Task: estimate the r2SCAN meta-GGA result for intermetallic Ir₂Ga₅ (C2/c, No. 15).
Answer: average first-shell bond length around the Ga site 2.797 Å

As measured, LaFeO3 (orthorhombic perovskite, Pnma) has a saturation moment per atom of 0.0088 μB (single crystal, in a saturating field, weak ferromagnetic moment of canted antiferromagnet, bulk).
Q: What does HSE12 give for lanthanum iron oxide (LaFeO₃) (Imma, No. 74)?
A: The net magnetization is 0.00 μB/atom.

Q: What does PET-OMat-S (machine-learned potential) give for intermetallic MgScAg₂ (P4/mmm, No. 123) (keeping the MgYAg₂ lattice)?
A: The C44 is 25.75 GPa, the Poisson's ratio (Hill) is 0.306, the longitudinal wave speed c_L in a polycrystal is 3.514 km/s, the transverse sound velocity v_t of the polycrystalline aggregate is 1.857 km/s and the Debye temperature derived from elastic moduli is 222.2 K.

Task: estimate the HSE06+D3 result for CO₂ (R3̄c, No. 167) (at 1 gigapascals).
Answer: computed min. direct gap 8.579 eV

In the lab, unstrained HfO2 (monoclinic, P21/c) shows a smallest direct gap of 5.61 eV (powder, 300 K, diffuse reflectance).
Q: What does WC give for cotunnite HfO2 (Pnma) (-1.5% biaxial strain in the (001) plane)?
A: The computed min. direct gap is 3.303 eV.

Q: What does DFT (PBEsol) give for magnesium zirconium titanium oxide (Mg₂ZrTiO₆) (R3, No. 146)?
A: The computed min. direct gap is 3.696 eV.

Q: What does HSE06 hybrid DFT give for intermetallic Pt₂Cu₂Al (R3̄m, No. 166)?
A: The formation energy is -0.17 eV per atom.

Q: What does PBEsol+DMFT give for cobalt ruthenium nickel silicide (Co₃RuNi₄Si₄) (Pm, No. 6)?
A: The long-time d-shell moment in the paramagnet (maximum over sites) is 0.405 Bohr magnetons, the max. instantaneous d moment is 1.433 Bohr magnetons and the quasiparticle mass enhancement is 1.514.

In the lab, InSe (P63/mmc) at ambient pressure shows a band gap of 1.34 eV (12 K, photoluminescence).
Task: estimate the GW (G0W0@r2SCAN) result for β-InSe (at 2 gigapascals).
Answer: computed bandgap 1.45 eV

As measured, unstrained As2Te3 (amorphous) has an optical gap of 0.83 eV (298 K, Tauc gap).
Task: estimate the HSE06+D3 result for β-As2Te3 (R-3m) (+1.6% uniaxial strain along [0001]).
Answer: computed bandgap 0.47 eV

Task: estimate the DFT (PBEsol) result for CdSiN₂ (I4̄2d, No. 122) (-2.4% biaxial strain parallel to (001)).
Answer: volume per atom 11.6 Å³/atom

Q: What does PET-OMat-S (machine-learned potential) give for potassium molybdenum osmium oxide (KMoOsO₆) (P312, No. 149)?
A: The volume per atom is 16.1 Å³/atom.